[PBEsol] SrHfZn6Ge3 (P-6): mean atomic volume = 17.5 A^3/atom
[PBE] Li2ScVRh4 (R-3m): mean atomic volume = 14.0 A^3/atom
[r2SCAN] Ba2CdGeO5 (Pmm2): mean atomic volume = 16.9 A^3/atom
[LDA] GaAl3N4 (Cm), under biaxial strain of -2.25% in the (001) plane: mean atomic volume = 10.1 A^3/atom
[PBE] Ga2AlAs3 (I-4m2): mean atomic volume = 23.7 A^3/atom
[PBEsol] LiCu3O2 (Pn-3m): mean atomic volume = 10.4 A^3/atom
[PBEsol] Cu2NiAg (F-43m), under 10 GPa: mean atomic volume = 11.9 A^3/atom
[PBE] CaPd2P2 (I4/mmm): mean atomic volume = 17.0 A^3/atom
[MACE-MPA-0 (machine-learned potential)] B2 CoFe (Pm-3m), under biaxial strain of -1% in the (001) plane: mean atomic volume = 11.6 A^3/atom; vs experiment: unstrained CoFe (Pm-3m): volume = 11.66 Å³/atom (diffraction)
[PET-OMAD-S (machine-learned potential)] RuB4 (Pnnm), +1.2% uniaxial deformation along [100]: mean atomic volume = 8.1 A^3/atom
[r2SCAN] Ba3ZrHf2O9 (P-3m1): mean atomic volume = 14.7 A^3/atom
[SevenNet-l3i5 (machine-learned potential)] Gd2O3 (P6/mmm): mean atomic volume = 19.7 A^3/atom; vs experiment: Gd2O3 (Ia-3): volume = 15.80 Å³/atom (293 K, diffraction)
[revPBE+D3(BJ)] Ga2NP (P3m1): mean atomic volume = 15.9 A^3/atom
[rev-vdW-DF2] WMoSeTe3 (P3m1): mean atomic volume = 24.1 A^3/atom
[r2SCAN] BaAs2 (P6/mmm): mean atomic volume = 28.7 A^3/atom; vs experiment: BaAs2 (Pc): volume = 28.99 Å³/atom (diffraction)
[PBE] Zr2NbV2Re (C2/m), under biaxial strain of +3% in the (010) plane: mean atomic volume = 18.2 A^3/atom